Calculated properties

| Crystal | Space group | Case | Theory | Remark | Result | observed |
|---|---|---|---|---|---|---|
| tetragonal TiNi9Sb2 | P4/mmm | neutral missing Ni atom (v_Ni) (site 2 of 4), 48-atom cell | r2SCAN | - | mean radial displacement of the defect's first coordination shell (positive outward) -0.014 Å; largest displacement magnitude among host-lattice atoms 0.074 Å | - |
| orthorhombic Rb2PbO3 | Pnma | - | MACE-MPA-0+D3(BJ) (machine-learned potential) | - | enthalpy of formation -1.4 eV atom⁻¹ | - |
| PrAgSb2 | P4/nmm | - | PBEsol | - | spin polarization near EF 86.37 %; highest spin magnetic moment among all atomic sites 1.971 μB | ordered moment = 2.95 μB (for Pr, give or take 0.1, at 1.4 K, by neutron diffraction, on a powder) |
| orthorhombic W2TiMoTe8 | Pmm2 | substitutional In impurity at the Ti site (In_Ti), 1 in 4 | rVV10 | - | substitution energy 2.8 eV | - |
| hexagonal VIr3(0001) slab | P63/mmc | 6.5 Å film | BLYP | - | vacuum work function 4.8 eV | - |
| orthorhombic V2Rh3(001) slab | Immm | 6.9 Å film | HSEsol | doubtful | vacuum work function 3.9 eV | - |
| chalcopyrite silver aluminum disulfide | I-42d | substitutional Lu impurity at the Ag site (Lu_Ag), 1 in 8 | AM05 | doubtful: the moment doesn't fit the electron count, so bands are partly filled on this k-mesh | calculated width of the largest electronic gap close to EF 1.793 eV; calculated energy of the lowest unoccupied state relative to the highest occupied state 0.000 eV | undoped AgAlS2 (I-42d): band gap = 3.13 eV (single crystal, room-temperature gap) |
| rhombohedral Fe6CoGe | R-3m | - | optB86b-vdW | - | average DOS within approximately ±0.4 eV of the Fermi level 0.809 states/eV per atom; spin polarization near EF -29.41 %; highest spin magnetic moment among all atomic sites 2.469 μB | - |
| orthorhombic MgSc2SnSi | Pmc21 | - | PET-OMat-S (machine-learned potential) | - | enthalpy of formation -0.5 eV atom⁻¹ | - |
| trigonal SrCa2N2(11-20) slab | P-3m1 | 7.9 Å film | PBEsol | - | surface formation energy 1.0 J m⁻² | - |
| rhombohedral BaOsF6(11-20) slab | R-3 | 11.2 Å film | PBEsol | - | surface formation energy 0.2 J m⁻² | - |
| MgMoIr2 | P4/mmm | Ru substituting for Ir, 1 in 16 | mBEEF | - | average DOS within approximately ±0.4 eV of the Fermi level 0.597 states/eV per atom | - |
| rhombohedral nickel subsulphide(0001) slab | R32 | 4.7 Å film | r2SCAN | - | average DOS within approximately ±0.2 eV of the Fermi level 1.161 states/eV per atom | - |
| triclinic NiCu6 | P-1 | - | r2SCAN+rVV10 | - | calculated energy band gap 0.0 eV | - |
| tetragonal CaFeSn3 | I4mm | neutral missing Fe atom (v_Fe), 25-atom cell | LDA | - | average DOS within approximately ±0.4 eV of the Fermi level 0.727 states/eV per atom; spin polarization near EF -39.73 %; net μ_spin per cell 6.164 μB; highest spin magnetic moment among all atomic sites 1.925 μB | - |
| tetragonal HfZrAg | P4/nmm | substitutional Pb impurity at the Ag site (Pb_Ag), 1 in 8 | r2SCAN+SOC | doubtful: it includes the strain energy of another functional's geometry | substitution energy -0.1 eV | - |
| B1 zirconium mononitride | - | - | r2SCAN | - | cell volume per atom 12 Å3/atom | volume = 11.99 Å³/atom (diffraction) |
| RbAgHgTe2 | C2/m | (100) surface, 6.9 Å film | r2SCAN | - | CBM depth below vacuum 3.0 eV | - |
| monoclinic MgAg3ZnGa(100) slab | P21/m | 14.8 Å film | HSE06 | - | vacuum work function 4.1 eV | - |
| AgSnBi | I4mm | (100) surface, 8.4 Å film | LDA | - | surface formation energy 0.6 J m⁻² | - |
| cubic calcium difluoride(311) slab | Fm-3m | 4.9 Å film | r2SCAN+D4 | - | CBM depth below vacuum 0.9 eV | - |
| tetragonal W2IrRh | I4/mmm | - | PBEsol | - | average DOS within approximately ±0.2 eV of the Fermi level 0.444 states/eV per atom; mean carrier speed at the Fermi energy 7.386 10⁵ m/s; Voigt–Reuss–Hill shear modulus 191.0 GPa; polycrystalline Young's modulus (Hill) 483.4 GPa; elastic tensor component C11 494.8 GPa; elastic tensor component C12 308.3 GPa | - |
| monoclinic ordered In0.75Ga0.25Se | Cm | substitutional Ge impurity at the In site (Ge_In) (site 3 of 3), 1 in 12 | LDA | doubtful: it includes the strain energy of another functional's geometry | substitution energy 1.3 eV | - |
| scheelite-type CaMoO4 | I41/a | (001) surface, 5.7 Å film | PBEsol | - | CBM depth below vacuum 3.7 eV | - |
| cubic RuPdP | F-43m | substitutional Au impurity at the Pd site (Au_Pd), 1 in 8 | MS0 | doubtful: it includes the strain energy of another functional's geometry | substitution energy 1.2 eV | - |
| tetragonal U2SbN2(101) slab | I4/mmm | 10.9 Å film | r2SCAN | doubtful: it includes the strain energy of another functional's geometry | surface formation energy 1.2 J m⁻² | - |
| nickeline (NiAs) | P63/mmc | neutral As-on-Ni antisite, 32-atom cell | PBEsol | - | average DOS within approximately ±0.4 eV of the Fermi level 0.530 states/eV per atom | - |
| L12 TmPt3(111) slab | - | 4.7 Å film | PBEsol+SOC | - | magnetization M 0.4 μ_B/atom | - |
| CoNiCu6 | P3m1 | (11-20) surface, 3.7 Å film | HSE06 | doubtful: it includes the strain energy of another functional's geometry | surface formation energy 1.5 J m⁻² | - |
| rhombohedral Y8As4PSe3 | R-3m | neutral antisite As on the Se sublattice (As_Se), 32-atom cell | MVS | - | average DOS within approximately ±0.4 eV of the Fermi level 0.244 states/eV per atom | - |
| trigonal BeZn2SeTe2(11-20) slab | P3m1 | 8.2 Å film | HISS | - | calculated min. direct gap 3.263 eV | - |
| monoclinic Pt8PdAl2 | C2/m | - | PET-OMat-S (machine-learned potential) | without LO-TO splitting | maximum zone-center phonon frequency (no LO-TO splitting) 303 cm-1 | - |